MACE-MPA-0 (machine-learned potential) gives W4GeSi7 (Amm2) a bulk modulus of 294 GPa.

AM05+SOC predicts that RuSi2 (Fm-3m) (cell parameters taken from CoSi2) has a density of states within about 0.2 eV of the Fermi level of 0.593 states/eV per atom and a mean Fermi velocity of 6.405 10⁵ m/s.

PET-MAD-S 1.6 (machine-learned potential) gives InGaP2 (Cm) a volume of 22.8 Å³ per atom.

In the lab, NbN (P63/mmc) shows a volume of 10.55 Å³/atom (diffraction). DFT (PBE) predicts that δ′-NbN (P63/mmc) has a volume of 10.9 Å³ per atom.

WC predicts that Y4Pd4AlBi (P4/m) (remark: doubtful: it includes the strain energy of another functional's geometry) has a formation energy of -0.88 eV per atom.

PET-MAD-S 1.6 (machine-learned potential) gives CdZnSe2 (P3m1) ((0001) biaxial strain, ε = +1%) an energy relative to the unstrained cell of 1.424 meV/atom and a mean in-plane stress, positive in tension of 0.890 GPa.

MACE-MPA-0 (machine-learned potential) predicts that Mg2SiMoO7 (Cm) has a volume of 12.4 Å³ per atom.

DFT (r2SCAN) predicts that HfZrN2 (P-6m2) has a density of states within about 0.2 eV of the Fermi level of 0.260 states/eV per atom.

DFT-LDA predicts that MnFeB8 (P2/m) has a magnetic moment of 0.04 μB per atom.

When Ag3AsSe3 (R3c) at ambient pressure is measured, the volume is 23.06 Å³/atom (diffraction). PET-MAD-S 1.6 (machine-learned potential) gives Ag3AsSe3 (R3c) (under an applied pressure of 6 GPa) a volume of 20.4 Å³ per atom.

PET-MAD-S 1.6 (machine-learned potential) gives Al2SnWO8 (Cm) (+1.12% shear deformation between [100] and [010]) an energy relative to the unstrained cell of 0.270 meV/atom and a shear stress of 0.683 GPa.

DFT (PBEsol) predicts that In2GaP3 (Cm) has a hole mass (harmonic mean over directions) of 0.145 m_e.